Computed values

Crystal; Symmetry; Case; Method; Remark; Result; experimental value
Co2 Cu3 Pt1; P-6m2; -; PBEsol; without LO-TO splitting; highest phonon wavenumber at q = 0 (without LO–TO splitting) 275 cm-1; -
Bi1 F2 S2 Sb1; Pmn21; -; LDA (VWN); -; calculated E_gap 1.5 eV; -
Ge1 Sc1; P21/m; -; mBEEF; -; electronic density of states near the Fermi level (within about 0.4 eV) 0.484 states/eV per atom; -
PtZn2Ga; P4/mmm; -; HSE06; -; K_0 120 GPa; -
Cu1 Ga1 Mg1 Sr1; R3m; -; MACE-MPA-0 (machine-learned potential); -; ΔE_f -0.2 eV/atom; -
zinc-blende CdSe; -; +1.2% (110) biaxial strain; SCAN+rVV10; -; cell volume per atom 29 Å³ per atom; unstrained CdSe (P63mc): volume = 28.05 Å³/atom (diffraction)
Ge8 Pb1 Si3; P3m1; +2.25% shear deformation between [1-100] and [11-20]; PBEsol; without LO-TO splitting; highest phonon wavenumber at q = 0 (without LO–TO splitting) 378 cm-1; -
monoclinic Ba2BiTaO6; -; -; DD-RSH-CAM; -; calculated direct band gap 4.309 eV; Ba2BiTaO6 (R-3): band gap = 3.2 eV (film, 40 nm, optical absorption)
N4 Si2 Sr1 Zn1; I-4; -; PET-OMAD-S+D3(BJ) (machine-learned potential); -; "modulus of rigidity (Hill average) 63.51 GPa; modulus of elasticity (Hill average) 166.9 GPa; C11 310.3 GPa; C12 95.66 GPa; C13 132.2 GPa; C33 135.7 GPa"; -
Al3 B1 N2 P2; P-4m2; at 4 GPa; HSE06; -; calculated direct band gap 1.195 eV; -
K3ScV2O8; P-3m1; -; LDA; -; calculated direct band gap 3.251 eV; -
Ba4 Br1 F1 P2; P2/m; -; r²SCAN+D4; doubtful; hole effective mass m_h* harmonically averaged over directions 2.156 m0; -